r²SCAN run on zinc-blende TlBi finished: volume = 41.1 Å³/atom
PET-OMat-S (machine-learned potential) run on PdSe [P42/m] finished: volume = 20.5 Å³/atom [experiment: PdSe (P42/mbc): volume = 19.50 Å³/atom (153 K, diffraction)]
GGA-PBEsol run on Al₄AsSb₃ [#215] finished: volume = 27.6 Å³/atom
MACE-MPA-0 (machine-learned potential) run on o-HfO₂ [#29] finished: volume = 11.2 Å³/atom [experiment: HfO2 (P21/c): volume = 11.53 Å³/atom (diffraction)]
LDA run on Hf₄CN [#65] finished: volume = 15.1 Å³/atom
PET-OMat-S (machine-learned potential) run on Co₂Ge [#62] finished: volume = 11.6 Å³/atom
MEAM (force field) run on L10 CuPd [#123] finished: volume = 12.7 Å³/atom [experiment: CuPd (Pm-3m): volume = 13.34 Å³/atom (diffraction)]
MACE-MPA-0 (machine-learned potential) run on Ir₂PdNiSi₄ [#6] finished: volume = 14.0 Å³/atom